Co₂BaF₆ (space group P-31m), +2.4% strain along [11-20], no Poisson relaxation; MACE-MPA-0 (machine-learned potential); strain energy: 2.384 meV atom⁻¹; uniaxial stress σ (positive in tension): 1.896 GPa
Ta₂HfSnS₈ (space group P2/m); r2SCAN+D3(BJ); lowest optical phonon frequency at Γ (imaginary shown as negative): 24.83 cm-1
RuTiLiP (space group F-43m); optPBE-vdW; lowest optical phonon frequency at Γ (imaginary shown as negative): 238.8 cm-1
Sr2CdH6 (space group Fm-3m); r²SCAN; static dielectric constant: 27.6
Mg₂Sr₃BaSb₂As₂ (space group Cm); HISS; calculated energy gap: 1.56 eV
MgGeSe3 (space group R-3); HSE06; cell volume per atom: 22.3 Å3/atom
Ba₂C₃ (space group Pnnm); PBEsol; lowest optical phonon frequency at Γ (imaginary shown as negative): 59.83 cm-1
PdRu₅Si₄ (space group P4/mmm); r²SCAN; density of states N(E) averaged over approximately E_F ± 0.2 eV: 0.608 states/eV per atom
AlAgS₂ (space group R-3m); PBEsol; cell volume per atom: 19.3 Å3/atom [experiment: AlAgS2 (P3m1): volume = 18.14 Å³/atom (diffraction)]
Zr2In (space group P63/mmc); r²SCAN; length of lattice vector a: 5.061 angstrom; length of lattice vector c: 6.051 angstrom; D_calc: 7.355 g/cm^3; mean nearest-neighbour distance: 2.957 angstrom; Zr–neighbour distance averaged over the 11 closest atoms: 3.192 angstrom
CuGe₂P₃ (space group Imm2), using the CuSi₂P₃ cell parameters; r²SCAN; calculated energy gap: 0.00 eV [experiment: unstrained CuGe2P3 (phase not stated): band gap = 0.9 eV (298 K)]
NaBC (space group P6₃/mmc); HSE06; calculated energy gap: 1.80 eV